First-principles data

When Ag9Zn2 (C2/m) is calculated with r2SCAN+rVV10 (remark: doubtful: it includes the strain energy of another functional's geometry), the formation energy from the elements is -0.01 eV per atom.
When TiCrIr6 (P-6m2) is calculated with HSE06, the electronic density of states near the Fermi level (within about 0.2 eV) is 0.399 states/eV per atom, the polycrystalline shear modulus in the Voigt-Reuss-Hill approximation is 201.7 GPa, the isotropic Young's modulus in the Voigt–Reuss–Hill (VRH) scheme is 509.3 GPa, the elastic modulus C11 is 648.7 GPa, the elastic modulus C12 is 206.2 GPa and the elastic modulus C13 is 203.9 GPa.
When Na2TlCl5 (I4mm) is calculated with LDA, the hole effective mass mh* harmonically averaged over directions is 1.881 m_0.
We ran MACE-MPA-0 (machine-learned potential) on V5S4 (I4/m) (-1.2% equibiaxial strain in (100)) and found that its volume is 13.9 Å^3/atom. Measurements on unstrained V5S4 (I4/m) find a volume of 14.47 Å³/atom (diffraction).